Simulation summary

Q: What does HSE06 give for LaGeNO2 in Imma, #74?
A: The energy of formation is -1.85 eV per atom.

Task: estimate the PBEsol result for Sr2Ni2Si5Ge in Amm2, #38 (at 2 gigapascals).
Answer: volume 16.6 Å³ per atom

Task: estimate the BEEF-vdW result for Heusler HfPd2Sn in Fm-3m, #225.
Answer: volume 18.2 Å³ per atom

Task: estimate the PET-OMAD-S (machine-learned potential) result for CuInS2 in R3m.
Answer: bulk modulus 67 GPa
Measurements on CuInS2 (I-42d) find a bulk modulus of 75 GPa.

Task: estimate the HSE06 result for tungsten(III) fluoride in C2/m, #12 (biaxially strained by +0.8% in the (001) plane).
Answer: calculated smallest direct gap 1.084 eV

Q: What does WC give for Al3NPAs in P3m1 (at 16 GPa)?
A: The calculated band gap is 0.00 eV.

Task: estimate the r²SCAN+rVV10 result for Y2Br4ICl in Cm, #8.
Answer: volume 35.3 Å³ per atom

Q: What does HSE06 give for MgPtSi in F-43m, #216?
A: The bulk modulus is 121 GPa.

Task: estimate the vdW-DF2 result for TlMgYCl6 in P312, #149.
Answer: energy of formation -2.20 eV per atom

Q: What does r2SCAN give for TiAuIn2 in P4/mmm, #123 (-3.6% uniaxial deformation along [001])?
A: The lattice constant a is 4.385 Å, the lattice constant c is 3.945 Å, the density is 10.39 g/cm³, the mean distance to the nearest neighbour is 2.949 Å, the shortest distance from Ti to its first shell of neighbours is 2.949 Å and the longest distance from Ti to its first shell of neighbours is 3.101 Å.

Q: What does PBEsol give for Au4Al2Sn3BiSb2 in I-42m, #121?
A: The density of states within about 0.4 eV of the Fermi level is 0.400 states/eV per atom.

Task: estimate the PBEsol result for Au3Cu5 in Cmmm, #65 (at 9 gigapascals).
Answer: density of states within about 0.2 eV of the Fermi level 0.277 states/eV per atom

Task: estimate the HISS+SOC result for Cs2SnCl2I2 in I4/mmm.
Answer: mean electron mass 0.28 electron masses

Task: estimate the PBEsol result for Mg2ScWSO5 in P1, #1.
Answer: volume 12.2 Å³ per atom

Task: estimate the HSE12s result for LaPd2Al in R-3m, #166.
Answer: volume 20.9 Å³ per atom

Task: estimate the r2SCAN result for Sn2Cd2Se3Te in Pm, #6.
Answer: volume 32.3 Å³ per atom